When AuAgAl4 (Cccm, orthorhombic) is calculated with DFT (PBEsol), the theoretical density is 6.647 g/cc, the mean nearest-neighbor separation is 2.656 Å, the a-axis length is 5.361 Å, the b-axis lattice constant is 8.687 Å, the unit-cell parameter c is 8.856 Å and the average of the 10 shortest interatomic distances from the Ag site is 2.716 Å.
When B2 CoAl (Pm-3m, cubic) is calculated with DFT (PBE), the theoretical density is 6.153 g/cc, the mean nearest-neighbor separation is 2.469 Å, the a-axis length is 2.852 Å and the average of the 12 shortest interatomic distances from the Co site is 2.597 Å. As measured, it has a density of 6.14 g/cm³ (B2, from lattice parameters) and a = 2.86 Å.
When RbGaO2 (Fd-3m, cubic) (+2% biaxial strain in the (001) plane) is calculated with DFT (PBEsol), the theoretical density is 4.232 g/cc, the mean nearest-neighbor separation is 2.207 Å, the shortest Rb–neighbor distance in the first coordination shell is 3.384 Å and the longest Rb bond length in the first coordination shell is 3.629 Å.
When C (R-3, rhombohedral) is calculated with r2SCAN meta-GGA, the theoretical density is 3.538 g/cc, the mean nearest-neighbor separation is 1.490 Å, the a-axis length is 6.353 Å, the unit-cell parameter c is 3.871 Å and the average of the 4 shortest interatomic distances from the C site is 1.586 Å. In experiments on C (phase not stated), the density is 3.52 g/cm³ (denser of two forms listed).
When K2MoO4 (Fd-3m) is calculated with DFT (PBEsol), the theoretical density is 3.262 g/cc, the mean nearest-neighbor separation is 2.042 Å, the a-axis length is 9.899 Å and the average of the 6 shortest interatomic distances from the K site is 2.702 Å. In experiments on K2MoO4 (monoclinic, C2/m), the density is 3.105 g/cm³ (X-ray powder diffraction).
We ran DFT (PBE) on LuAlO3 (R32) and found that its theoretical density is 7.354 g/cc, its mean nearest-neighbor separation is 2.012 Å, its a-axis length is 5.297 Å, its unit-cell parameter c is 13.94 Å and its average of the 6 shortest interatomic distances from the Lu site is 2.234 Å. Measurements on LuAlO3 (perovskite, Pnma) find a density of 8.3 g/cm³ (single crystal, Ce-activated).
When ZrTiS4 (I-4m2) is calculated with DFT (PBEsol), the theoretical density is 3.509 g/cc, the mean nearest-neighbor separation is 2.426 Å, the a-axis length is 4.931 Å, the unit-cell parameter c is 10.40 Å and the average of the 3 shortest interatomic distances from the S site is 2.465 Å.
When BaCaTiSnO6 (I-4, tetragonal) is calculated with DFT (PBE), the theoretical density is 5.572 g/cc, the mean nearest-neighbor separation is 2.126 Å, the a-axis length is 5.670 Å, the unit-cell parameter c is 8.158 Å and the average of the 12 shortest interatomic distances from the Ba site is 2.868 Å.